Crystal; Space group; System; experiment; Functional; Remark; Result
IrPt2NiSi4; Pm; -; -; PBE; -; density of states N(E) averaged over approximately EF ± 0.2 eV 0.263 states/eV per atom
Ag2MnSnS4; I-42m; +1% biaxial strain in the (001) plane; unstrained Ag2MnSnS4 (agmantinite, orthorhombic, Pmn21): density = 4.574 g/cm³ (calculated from X-ray cell); PBEsol; -; "unit-cell edge length a 5.618 Å; lattice parameter c 11.48 Å; theoretical density 4.743 g/cm3; average nearest-neighbour interatomic distance 2.414 Å; shortest Ag–neighbor distance in the first coordination shell 2.494 Å; longest Ag–neighbour distance in the first coordination sphere 2.494 Å"
Ga1 Mn3 N1; P4/mmm; ε_biax = +3% in the (001) plane, all other strains zero; -; PBEsol; "not the ground state; doubtful: the cells may be in different spin or electronic states, so their differences needn't come from the stated change"; "average nearest-neighbour interatomic distance 2.053 Å; shortest Ga–neighbor distance in the first coordination shell 2.674 Å"
cubic CaVO3; Pm-3m; -; -; PBE; -; "density of states N(E) averaged over approximately EF ± 0.2 eV 0.323 states/eV per atom; degree of spin polarisation around EF 13.87 %"
ordered Ge0.25Si0.75; P2/m; ε_biax = -0.8% in the (100) plane; -; Tersoff (force field); -; lowest zone-centre optic mode frequency (negative when imaginary) 135.3 cm⁻¹
AgPb3; I4/mmm; +0.75% biaxial strain in the (100) plane; -; PET-OMat-S (machine-learned potential); -; "energy difference ΔE with respect to the unstrained lattice -0.020 meV per atom; direction-averaged in-plane stress σip (positive for tension) -0.004 GPa"
Ge1 O6 Pb1 Ti2; P4mm; -; -; r2SCAN; -; "unit-cell edge length a 5.345 Å; lattice parameter c 4.635 Å; theoretical density 5.913 g/cm3; average nearest-neighbour interatomic distance 1.943 Å"
SnSi5C6; C2; at 5 GPa; -; PBE; -; harmonic mean of the directional hole effective masses 0.537 mₑ
1T-HfSe2; P-3m1; +1.6% biaxial strain in the (0001) plane; unstrained HfSe2 (P-3m1): band gap = 1.1 eV; optB88-vdW; -; calculated energy band gap 0.61 eV
cubic PbHfO3; -; initial space group: Pm-3m; PbHfO3 (orthorhombic perovskite, Pbam): bulk modulus = 142 GPa; SevenNet-l3i5 (machine-learned potential); -; bulk modulus B0 166 GPa
WGe2; I4/mmm; -; -; PBE; -; formation energy from the elements 0.11 eV atom⁻¹
C2 Ge2 Pb1 Si3; P3m1; -; -; rev-vdW-DF2; -; density of states N(E) averaged over approximately EF ± 0.2 eV 0.169 states/eV per atom
As2 Se3 V3; P-62m; [0001], [1-100] shear strain component = +4.5%; -; PBEsol; not the ground state; "average nearest-neighbour interatomic distance 2.472 Å; shortest V–neighbor distance in the first coordination shell 2.419 Å; longest V–neighbour distance in the first coordination sphere 2.740 Å"
Ni3 Pt1; Imm2; -; Ni0.75Pt0.25 (alloy): saturation moment per atom = 0.44 μB; PBE; -; magnetization M 0.59 μB per atom
CuMn4O8; R-3m; -; -; PBEsol; -; atomic volume 10.5 A^3/atom
Nb1 Se2; -; two-dimensional (2D) nanosheet, +1% in-plane uniaxial strain perpendicular to the shortest lattice vector; -; MACE-MPA-0 (machine-learned potential); -; "energy difference ΔE with respect to the unstrained lattice 0.737 meV per atom; uniaxial membrane stress (negative in compression) 0.669 N/m"
Al3 B2 Ga1 Sb6; P31m; -; -; LDA; doubtful: it includes the strain energy of another functional's geometry; formation energy from the elements 0.13 eV atom⁻¹
RbAgAu6S4; Cm; -; -; PBE+D3; -; calculated smallest direct gap 0.972 eV
ordered Sn0.25Ge0.375Si0.375; Pm; ε_biax = +2.4% in the (001) plane, all other strains zero; -; r2SCAN; -; "average nearest-neighbour interatomic distance 2.481 Å; shortest Sn–neighbor distance in the first coordination shell 2.581 Å; longest Sn–neighbour distance in the first coordination sphere 2.658 Å"
In1 Li1 O2; P4/mmm; -; In1 Li1 O2 (tetragonal, I41/amd): band gap = 4.0 eV (powder, UV-vis diffuse reflectance); PBEsol; -; calculated energy band gap 0.00 eV
ordered Cd0.5Zn0.5O; P3m1; ε_biax = -1.5% in the (0001) plane; -; SCAN; -; calculated energy band gap 0.30 eV
MnP-type FeP; -; -; -; PBE; doubtful; density of states N(E) averaged over approximately EF ± 0.2 eV 0.209 states/eV per atom
ordered ZnS0.5Se0.5; P3m1; ε_biax = +3% in the (0001) plane; -; GLLB-SC; -; calculated smallest direct gap 2.602 eV
rock-salt ScN; Fm-3m; -; Debye temperature = 721 K; PBE; -; "Poisson's ratio (Voigt–Reuss–Hill average) 0.190; aggregate compressional wave velocity VP 9.669 km/s; isotropic aggregate VS 5.984 km/s; Debye temperature derived from elastic moduli 870.7 K"
PbAl2ZrO6; R32; -; -; r²SCANh; -; calculated energy band gap 3.29 eV
TaWC2; C2/m; -0.75% biaxial strain in the (001) plane; -; LDA; -; "density of states N(E) averaged over approximately EF ± 0.2 eV 0.343 states/eV per atom; energy difference ΔE with respect to the unstrained lattice 2.803 meV per atom; direction-averaged in-plane stress σip (positive for tension) -5.734 GPa"
ordered InP0.2Sb0.8; R3m; -; -; TPSS; doubtful: it includes the strain energy of another functional's geometry; formation energy from the elements -0.06 eV atom⁻¹
Ni9In3C; P4/mmm; -; -; PBE; -; formation energy from the elements -0.06 eV atom⁻¹
Mo1 S4 Ti1; P-6m2; ε_biax = -1.5% in the (0001) plane; -; r²SCAN+D3(BJ); -; strain along the (0001) plane normal 0.570 %
Al2 Ga1 Mn2 Pb1; P4mm; -; -; PBE; -; magnetization M 0.69 μB per atom
ordered Mg0.5Zn0.5O; P3m1; ε_biax = +3% in the (0001) plane; -; CHGNet 0.3.0 (machine-learned potential); -; atomic volume 12.5 A^3/atom
Ba1 Hf2 O6 Pb1; Amm2; -; -; PBE; -; me* 0.91 mₑ